DFT results

Within DFT-r2SCAN, YMgPd in No. 189 is found to have a cell volume per atom of 22 Å³ per atom.
BaSc2O4 in No. 227 was studied in DFT-r2SCAN, where its cell volume per atom equals 15 Å³ per atom. Experimentally, BaSc2O4 (C2/c) has a volume of 14.01 Å³/atom (diffraction).
PtSiO4 in P-1 was studied in DFT-r2SCAN, where its cell volume per atom equals 12 Å³ per atom.
Sc4ZrO2N4 in No. 12 was studied in DFT-r2SCAN, where its cell volume per atom equals 12 Å³ per atom.
Within r²SCAN+U, FeCrV2O8 in No. 1 is found to have a cell volume per atom of 10 Å³ per atom.
Within DFT-r2SCAN, InGe3N3 in No. 6 is found to have a cell volume per atom of 16 Å³ per atom.
Ni3AgAs3 in No. 10 was studied in r²SCAN+rVV10, where its cell volume per atom equals 15 Å³ per atom.
CoGaAl2 in No. 164 was studied in DFT-r2SCAN, where its cell volume per atom equals 17 Å³ per atom.
BaMnTaO5 in No. 55 was studied in r²SCAN+U, where its cell volume per atom equals 14 Å³ per atom.
Nb6Si4H in No. 6 was studied in DFT-r2SCAN, where its cell volume per atom equals 15 Å³ per atom.
TiV5Ga2 in No. 115 was studied in DFT-PBEsol, where its cell volume per atom equals 14 Å³ per atom.
Within r²SCAN+rVV10, SrB2O3(OH)2 in No. 4 (no spin) is found to have a cell volume per atom of 9 Å³ per atom.
Within vdW-DF-cx, palladium(II) disulfate (PdS2O7) in No. 63 is found to have a cell volume per atom of 14 Å³ per atom.
Within DFT-r2SCAN, Mg6As in Pmmn is found to have a cell volume per atom of 23 Å³ per atom.
SrAu5Al2As in No. 25 was studied in DFT-r2SCAN, where its cell volume per atom equals 20 Å³ per atom.
Within DFT-r2SCAN, La3Si3Sb in No. 12 is found to have a cell volume per atom of 27 Å³ per atom.
NbPTe3Se in No. 1 was studied in r²SCAN+rVV10, where its cell volume per atom equals 29 Å³ per atom.
iridium(III) sulfide (Ir2S3) in No. 60 was studied in r²SCAN+rVV10, where its cell volume per atom equals 16 Å³ per atom.
Within r²SCAN+U, CaMnO(SeO3) in P-1 is found to have a cell volume per atom of 14 Å³ per atom.
Within r²SCAN+rVV10, Cr2SiOSe4 in R3m is found to have a cell volume per atom of 21 Å³ per atom.
Ta3O4N in No. 2 was studied in DFT-r2SCAN, where its cell volume per atom equals 12 Å³ per atom.
Within DFT-r2SCAN, AuGaSiO5 in P21/c is found to have a cell volume per atom of 12 Å³ per atom.
Within r²SCAN+rVV10, ordered Sn0.5Si0.5 in No. 15 (no spin) is found to have a cell volume per atom of 28 Å³ per atom.
CrTi3Se6S2 in No. 12 was studied in r²SCAN+rVV10, where its cell volume per atom equals 21 Å³ per atom.
InAlSnO5 in P2/m was studied in r²SCAN+rVV10, where its cell volume per atom equals 11 Å³ per atom.
Mo3CrC3 in No. 38 was studied in DFT-r2SCAN, where its cell volume per atom equals 11 Å³ per atom.
Within r²SCAN+rVV10, NbCo2CdP3 in No. 6 is found to have a cell volume per atom of 14 Å³ per atom.
Within r²SCAN+U, Mn2AlO2F3 in No. 2 is found to have a cell volume per atom of 12 Å³ per atom.
Within DFT-r2SCAN, Ba2CuInS4 in P21/m is found to have a cell volume per atom of 26 Å³ per atom.
Within DFT-r2SCAN, Hf2Ti3N4 in No. 164 is found to have a cell volume per atom of 11 Å³ per atom.
Within DFT-r2SCAN, Y4RhPt6Ge6 in No. 229 is found to have a cell volume per atom of 18 Å³ per atom.
Within DFT-r2SCAN, strontium carbide (SrC2) in No. 3 is found to have a cell volume per atom of 17 Å³ per atom. When SrC2 (I4/mmm) is measured, the volume is 19.09 Å³/atom (diffraction).